First-principles data

Task: estimate the DFT (r2SCAN) result for the (1 1 3) Re$_5$PtB surface in No. 63.
Answer: γ$_{surf}$ 3.1 J/m^2

Task: estimate the r2SCANh result for In$_8$Ga$_{24}$BiP$_{31}$ in No. 160.
Answer: formation energy -0.5 eV per atom

Q: What does hybrid DFT (HSE06) give for MgCdSe$_2$ in No. 122?
A: The theoretical band gap is 2.6 eV.

Task: estimate the DFT (r2SCAN) result for CaSmSi$_2$ in No. 59.
Answer: theoretical density 4.38 g/cm^3, energy above the lowest-energy combination of other phases 0 meV/atom and electronic DOS g(E$_F$) 0.43 per eV per atom

Q: What does r2SCAN+rVV10 give for Sr$_2$SiS$_4$ in No. 11?
A: The formation energy is -1.8 eV per atom.

Q: What does DFT (r2SCAN) give for the (11-23) surface of Zr2Nb2Mn3Fe3Si2 in P-6m2?
A: The γ$_{surf}$ is 2.3 J/m^2.

Q: What does DFT (r2SCAN) give for the (1 1 2) MnNiSn surface in No. 63?
A: The work function is 4.3 eV.

Q: What does hybrid DFT (HSE06) give for orthorhombic-I hafnium(IV) oxide?
A: The theoretical minimum direct band gap is 6.13 eV, the theoretical density is 10.54 g/cm^3 and the energy above the lowest-energy combination of other phases is 19 meV/atom.
Experimentally, HfO2 (monoclinic, P21/c) has a smallest direct gap of 5.61 eV (powder, 300 K, diffuse reflectance). Experimentally, HfO2 (phase not stated) has a density of 10.108 g/cm³ (X-ray diffraction).

Q: What does DFT (r2SCAN) give for Mg$_2$Ir$_5$BeB$_2$ in No. 127?
A: The volume is 12 Å³/atom.

Task: estimate the DFT (r2SCAN) result for the (2 1 1) Ag$_3$Sn$_5$P$_6$ surface in No. 217 (remark: perhaps lowered by a distortion).
Answer: γ$_{surf}$ 0.8 J/m^2

Task: estimate the a learned potential, on a structure that the potential relaxed and DFT didn't result for CaLa4Al2N5 in I4/mmm.
Answer: V$_{MLIP}$ (MLIP-relaxed geometry, not DFT-relaxed) 17.84 Å³/atom, formation energy from a machine-learning potential on its own relaxed structure without DFT relaxation -1.201 eV per atom and machine-learned force field energy above the hull of competing phases (MLFF-optimised geometry, not optimised by DFT) 94 meV/atom

Task: estimate the DFT (r2SCAN) result for the (100) surface of TiWO4 in P21/c.
Answer: γ$_{surf}$ 1.6 J/m^2